mBEEF gives hexagonal Hf2S (dihafnium sulfide) (P6_3/mmc, no. 194) (-2.4% (10-10) biaxial strain) a calculated bandgap energy of 0.00 eV. RS-DDH+SOC gives rhombohedral lutetium rhodium hydride LuRhH6 (R-3m, no. 166) a calculated bandgap energy of 1.56 eV. Measurements on unstrained Cu2HgSnS4 (I-42m) find a band gap of 0.9 eV (powder, diffuse reflectance). optB88-vdW gives stannite Cu2HgSnS4 (+1.5% (001) biaxial strain) a calculated bandgap energy of 0.00 eV. HSE06 hybrid DFT predicts that orthorhombic intermetallic CaLaMg4 (Immm, no. 71) has a calculated bandgap energy of 0.00 eV. HSE06 hybrid DFT gives orthorhombic ScGeSe3 (Cmc2_1, no. 36) (+1% (010) biaxial strain) a calculated bandgap energy of 0.00 eV. HSEsol gives trigonal Ca2Al2S2Se3 (P-3m1, no. 164) a calculated bandgap energy of 2.03 eV. GW (G0W0@r²SCAN) predicts that tetragonal K4IClBr2 (I-4, no. 82) (+2.25% (001) biaxial strain) has a calculated bandgap energy of 6.81 eV. HSE06 hybrid DFT gives AlB (R3m) a calculated bandgap energy of 0.00 eV. In the lab, WSe2 (P63/mmc) shows a band gap of 1.23 eV. HSE06+D3 gives 2H-tungsten diselenide (P6_3/mmc, no. 194) a calculated bandgap energy of 1.52 eV. B1WC gives CaCdAsH (P63mc) (+1.5% uniaxial strain along [11-20], other dimensions held) a calculated bandgap energy of 1.90 eV. B3PW91 predicts that trigonal Al2BAs3 (P3m1, no. 156) (ε_biax = +3% in the (0001) plane, all other strains zero) has a calculated bandgap energy of 1.34 eV. DFT (PBEsol) predicts that tetragonal zinc tin selenide ZnSn4Se5 (I4, no. 79) has a calculated bandgap energy of 0.00 eV. HSE06 hybrid DFT gives trigonal scandium titanium nitride Sc2Ti3N4 (P-3m1, no. 164) (at the lattice parameters of Sc2Hf3N4) a calculated bandgap energy of 0.00 eV. B3LYP predicts that monoclinic Ga2AlB2P5 (Cm, no. 8) has a calculated bandgap energy of 1.98 eV. B1WC predicts that tetragonal ordered Mg0.75Zn0.25O (P4/mmm, no. 123) ([100] axis strained uniaxially by -1.5%) has a calculated bandgap energy of 4.20 eV. HSE06 hybrid DFT predicts that SrAlInSnO6 (R3) (-1% biaxial strain in the (11-20) plane) has a calculated bandgap energy of 4.53 eV. HSE06 hybrid DFT gives tetragonal intermetallic TiTa2Mn (P4/mmm, no. 123) a calculated bandgap energy of 0.00 eV. In the lab, ZrSe2 (1T, P-3m1) shows a band gap of 1.1 eV. DD-RSH-CAM gives ZrSe2 (Cmc21) a calculated bandgap energy of 1.09 eV. DFT-LDA predicts that trigonal intermetallic Pt2In2Sn (P-3m1, no. 164) has a calculated bandgap energy of 0.00 eV. Experiment gives CuGaTe2 (I-42d) a band gap of 1.24 eV (chalcopyrite, direct). DD-PBE0 predicts that chalcopyrite copper gallium telluride has a calculated bandgap energy of 0.86 eV. HISS+SOC gives orthorhombic scandium gallium arsenide Sc4GaAs5 (Imm2, no. 44) (at the lattice parameters of In4GaAs5) a calculated bandgap energy of 2.18 eV. SCAN predicts that orthorhombic Zr2Nb2CN3 (Cmmm, no. 65) has a calculated bandgap energy of 0.00 eV. DFT (PBEsol) predicts that orthorhombic lead titanium tin oxide PbTi2SnO6 (Amm2, no. 38) (+3.6% (001) biaxial strain) has a calculated bandgap energy of 0.98 eV. WC predicts that L10 VPt (-1% (001) biaxial strain) has a calculated bandgap energy of 0.00 eV.